compound	space group	functional	result	experimental value
SnSc2C MAX phase	-	r²SCAN	ρ_calc 5.01 g/cm³; ΔE vs. competing phases -36 meV atom⁻¹; density of states at the Fermi energy 0.42 per eV per atom	-
Mn3Ba2As4	Imm2, no. 44	HSE	calculated minimum direct energy gap 0.53 eV	-
MnCa2O3	C2/c, no. 15	PBEsol+DMFT at 600 K	DMFT magnetic-ion character of the band-edge states (lesser of the two edge values, 0 if there is no gap or a broad band defines it) 19 %; DMFT lasting moment m averaged over the Mn sites 4.9 μ_B	-
BaPdHg2	Cmcm	r²SCAN	total magnetic moment per atom 0.00 Bohr magnetons per atom	-
RbCuZnS2	I4/m	r²SCAN	total magnetic moment per atom 0.00 Bohr magnetons per atom	-
NiYbNd3LiO8	C2, no. 5	r²SCAN+U	mean atomic volume 13.2 Å3/atom	-
Sn4Ge3As2Te7	Cm, no. 8	r²SCAN+rVV10	total magnetic moment per atom 0.00 Bohr magnetons per atom	-
CdBrF	Pmmn	GW (G₀W₀@r²SCAN)	calculated band-gap energy 4.41 eV	-
CsBr3	I4/mcm	r²SCAN+rVV10	E_f -1.08 eV per atom	CsBr3 (Pnma): formation enthalpy = -432.6 kJ/mol (298.15 K, National Bureau of Standards evaluation of measurements)
CoTi3	Cmcm, no. 63	GGA-PBE	ρ_calc 5.43 g/cm³; atomisation energy per atom 5.42 eV per atom; density of states at the Fermi energy 1.36 per eV per atom	-
Zn2BaSb2	P-3m1, no. 164	HSE	calculated minimum direct energy gap 0.28 eV	-
CuNa2BP2	Ibam, no. 72	HSE	calculated minimum direct energy gap 1.42 eV	-
HgHfF6	P42/m	HSE	calculated minimum direct energy gap 5.35 eV; ρ_calc 7.80 g/cm³; ΔE vs. competing phases 17 meV atom⁻¹	-
ScKTe2	R-3m, no. 166	r²SCAN+rVV10	total magnetic moment per atom 0.00 Bohr magnetons per atom	-
Ni2Ru	Immm	GGA-PBE	E_f 0.11 eV per atom	-
ReRuO4	C2/m, no. 12	r²SCAN	ρ_calc 9.14 g/cm³; atomisation energy per atom 5.64 eV per atom; density of states at the Fermi energy 0.241 per eV per atom	-